## Ga3AlN4 (Cm), cell parameters taken from In3AlN4
r2SCAN meta-GGA results
mean distance to the nearest neighbour: 2.074 Å
mean distance from the Ga site to its 4 nearest neighbours: 2.112 Å

## NbTa3Si4 (Pmmm)
PET-OMat-S (machine-learned potential) results
lowest optical phonon at the zone centre (negative if imaginary): -95.89 cm⁻¹

## Al4Sb3P (P-43m)
DFT (PBEsol) results
volume: 26.7 Å³ per atom

## TiV2NbO8 (Cmm2), -2% [001] uniaxial strain
AM05 results
net moment: 0.25 μB per atom

## SrAl2TiO6 (I-42m)
r2SCAN meta-GGA results
mean electron mass: 1.43 electron masses

## B20 CoSi (P213)
DFT-LDA results
lowest optical phonon at the zone centre (negative if imaginary): 208.4 cm⁻¹

## SmTiVFe10 (Imm2)
DFT (PBE) results
volume: 13.2 Å³ per atom

## Nb3TaO8 (Cmmm)
PET-OMat-S (machine-learned potential) results
bulk modulus: 236 GPa

## PdPbBi (I4mm)
r2SCAN meta-GGA results
density of states at the Fermi level: 0.388 states/eV per atom
mean Fermi velocity: 9.255 10⁵ m/s

## YSc4N5 (I4/m), +2% isotropic strain within the (110) plane
PET-MAD-S 1.6 (machine-learned potential) results
lowest optical phonon at the zone centre (negative if imaginary): 188.4 cm⁻¹

## LiSrGaP2 (I-4m2)
SevenNet-l3i5 (machine-learned potential) results
remark: without LO-TO splitting
top optical phonon: 410 cm⁻¹

## TaSiCSn (Pmm2), 10 GPa
DFT (PBEsol) results
density of states within about 0.2 eV of the Fermi level: 0.456 states/eV per atom

## S (P3121)
DFT (PBE) results
shear modulus (Hill average): 4.09 GPa
Young's modulus (Hill average): 10.28 GPa
elastic constant C11: 2.74 GPa
elastic constant C12: 1.05 GPa
elastic constant C13: 1.67 GPa
expt.: S (Fddd): Young's modulus = 19.5 GPa; S (amorphous, glassy): shear modulus = 2.1 GPa (273 K)

## TaMo3N4 (P2/m)
DFT-LDA results
volume: 9.8 Å³ per atom

## InGaP2 (Cm), +1.5% [100] uniaxial strain
DFT (PBEsol) results
hole mass (harmonic mean over directions): 0.171 m_e

## tetragonal PbTiO3, +1.6% [110] uniaxial strain
PET-OMat-S+D3(BJ) (machine-learned potential) results
volume: 12.8 Å³ per atom
expt.: unstrained PbTiO3 (P4mm): volume = 12.63 Å³/atom (diffraction)